DFT results

compound & symmetry & case & method & remark & volume [Å³/atom] & expt. \\
\hline
Ti$_{2}$VB$_{2}$ & No. 127 & - & r²SCAN+SOC & - & 11.1 & - \\
MgLu$_{3}$O & No. 221 & +1% biaxial strain in the (111) plane & r²SCAN & - & 20.9 & - \\
InAl$_{3}$AsSb$_{3}$ & No. 160 & - & MS0 & - & 29.4 & - \\
NbVF$_{6}$ & No. 139 & -0.5% uniaxial strain along [110] & r²SCAN & - & 16.2 & - \\
GePb10C & P3m1 & - & rVV10 & - & 38.4 & - \\
Pb$_{3}$CdSe$_{4}$ & No. 12 & - & PET-OMAD-S (machine-learned potential) & - & 26.8 & - \\
TaPd2 & Immm & -1.5% biaxial strain in the (100) plane & r²SCAN & - & 15.4 & unstrained TaPd2 (Immm): volume 15.36 Å³/atom (diffraction) \\
Cd$_{3}$STe$_{2}$ & No. 44 & - & PBEsol & - & 30.8 & - \\
MgAg2SiS4 & I-42m & at 2 GPa & SCAN+rVV10 & - & 20.7 & - \\
SrAg$_{2}$Se$_{2}$ & No. 164 & - & vdW-DF3-opt1 & - & 23.7 & - \\
Nb$_{2}$W$_{2}$TiC$_{5}$ & No. 156 & - & PET-OMat-S (machine-learned potential) & - & 11.0 & - \\
tetragonal PbTiO3 & P4mm & - & PET-OMAD-S+D3(BJ) (machine-learned potential) & doubtful: it relaxed to a cell whose proportions differ from the given one's by over 8% & 12.1 & volume 12.68 Å³/atom (298 K, diffraction) \\